rhombohedral ordered Mg₀.₅Zn₀.₅O in R-3m, (0001) plane strained biaxially by +2% by DFT (PBE) → effective mass of electrons 0.25 m_0
orthorhombic ordered W₀.₇₅Mo₀.₂₅O₃ in Pmm2, +1.5% strain applied along the [001] axis by DFT (PBEsol) → lattice constant a 5.307 Å, b 10.62 Å, lattice constant c 3.996 Å, density 6.191 g/cc, mean NN distance 1.823 Å, min. Mo–1NN distance 1.715 Å
Ge4SSe2Te in Pm, -3% uniaxial strain along [010], other dimensions held by PBE0@PBE → calculated energy band gap 1.3 eV
Pd, 2.5 GPa by revPBE → DOS near EF (about ±0.2 eV) 2.086 states/eV per atom, Fermi-surface average of vF 2.969 10⁵ m/s
trigonal Sr₃ZrTi₂O₉ in P-3m1, [11-20], [0001] shear strain component = +2.25% by HSE06 hybrid DFT → calculated direct band gap 3.962 eV
SiGe in Pmma by DFT (PBEsol) → volume 21 Å^3/atom
Cs2HgS in Fm-3m by PET-OMAD-S+D3(BJ) (machine-learned potential) → lowest optical phonon frequency at Γ (imaginary shown as negative) 54.36 cm⁻¹
tetragonal ordered CaZr₀.₅Ti₀.₅O₃ in P4/mmm by MACE-MPA-0 (machine-learned potential) → bulk modulus B 169 GPa
orthorhombic W₂MoS₉ in Cmmm by GFN1-xTB (tight binding) → DOS near EF (about ±0.4 eV) 0.311 states/eV per atom
tetragonal Sr₂TiSnO₆ in P4/mmm by DFT (PBE) → volume 13 Å^3/atom
simple cubic Ge by DFT (PBEsol) → volume 19 Å^3/atom [experiment: Ge (Fd-3m): volume 22.63 Å³/atom (diffraction)]
Te in C2/m by SevenNet-0 (machine-learned potential) (remark: doubtful) → volume 33 Å^3/atom [experiment: Te (P3121): volume 33.99 Å³/atom (diffraction)]